Simulation summary

Ca2CuNiO6 (#123) by PBEsol -> magnetic moment per atom 0.14 Bohr magnetons per atom
WSSe, free-standing 2D crystal by LDA (remark: doubtful) -> electron affinity χ 3.52 eV
WAl2 (Cmmm) by PBE -> volume 15.3 A^3/atom
Ge3C (P3m1) by RPBE+D3 -> formation energy 0.55 eV per atom
Co3NiSi8 (#65), external pressure of 4 GPa by RPBE -> calculated energy gap 0.00 eV
MoSeTe, sheet, -3% uniaxial strain along a shortest lattice vector by HSE06@PBE (remark: doubtful) -> E_vac − E_VBM 4.86 eV
Cd2Bi (#191) by MACE-MPA-0 (machine-learned potential) (remark: doubtful: it relaxed to a cell whose proportions differ from the given one's by over 8%) -> formation energy 0.09 eV per atom
PbSiCSn (R3m) by PET-OMat-S (machine-learned potential) (remark: doubtful: it includes the strain energy of another functional's geometry) -> formation energy 0.48 eV per atom
Cs3Sb (cesium antimonide) (#194) by r2SCAN -> volume 56.3 A^3/atom
Ru2Co2NiSi10 (#160), (0001) plane strained biaxially by +3%, remaining dimensions unchanged by r2SCAN -> average DOS within approximately ±0.4 eV of the Fermi level 0.364 states/eV per atom, E(ε) − E(0) 29.40 meV/atom, ⟨σ∥⟩ (tension positive) 10.84 GPa
Y2InN3 (#12) by LDA (remark: doubtful: it includes the strain energy of another functional's geometry) -> formation energy -1.63 eV per atom
GaSc4N5 (#87) by PBEsol -> volume 10.9 A^3/atom
K2MnCoF6 (#123) by HSE06 (remark: not the ground state) -> maximum site-projected spin moment 4.190 μB
24R-silicon carbide (#160), biaxially strained by +1.2% in the (0001) plane by PBE -> volume 10.7 A^3/atom [experiment: unstrained SiC (24-layer polytype, R3m): volume = 10.37 Å³/atom (diffraction)]
FePdNi (#44) by WC -> average DOS within approximately ±0.2 eV of the Fermi level 0.717 states/eV per atom, average electron speed at the Fermi level 3.780 10⁵ m/s, spin polarization around the Fermi energy -55.91 %, maximum site-projected spin moment 2.872 μB
LiMg6MnO8 (#123), biaxially strained by -2% in the (100) plane by PBEsol -> volume 9.0 A^3/atom
CdInAlO4 (#160), biaxially strained by +0.75% in the (0001) plane by LAK -> E(ε) − E(0) 0.848 meV/atom, ⟨σ∥⟩ (tension positive) 1.713 GPa
Ti3Mn3Sn2 (#187) by PBE -> average DOS within approximately ±0.2 eV of the Fermi level 1.038 states/eV per atom, spin polarization around the Fermi energy -23.50 %, maximum site-projected spin moment 1.908 μB
In3Se2S, free-standing 2D crystal by r2SCAN (remark: doubtful) -> hole effective mass (harmonic mean over directions) 3.638 m_e
AlSb (aluminum antimonide) by B3PW91 -> calculated minimum direct energy gap 2.413 eV [experiment: smallest direct gap = 2.3 eV (zincblende, 295 K, critical point E0, electroreflectance)]
Ga3Al2PAs4 (#160) by PBE -> volume 23.1 A^3/atom
Sn2CGe (#156) by revPBE -> volume 23.8 A^3/atom
Sr2Cu2SiGe (#25) by PET-OMat-S (machine-learned potential) -> volume 23.3 A^3/atom
CsScBr3 (#194) by PBE -> average DOS within approximately ±0.2 eV of the Fermi level 0.439 states/eV per atom